As measured, SrSnO3 (Pnma) has a volume of 13.07 Å³/atom (diffraction). PBEsol+D3(BJ) predicts that tetragonal strontium stannate has a V/N of 13.0 Å^3/atom. Experimentally, OsSe2 (Pa-3) has a formation enthalpy of -0.4698 eV/atom (powder, 298 K, torsion effusion decomposition pressures). PET-MAD-S 1.6 (machine-learned potential) predicts that OsSe2 (Pa-3) has a formation energy per atom of -0.29 eV/atom. DFT (LDA) gives Al1 Cd1 Ga1 Se4 (I-4) a CBM effective mass of 0.15 mₑ. DFT-PBEsol predicts that BaSrO4 (I422) has a formation energy per atom of -1.76 eV/atom.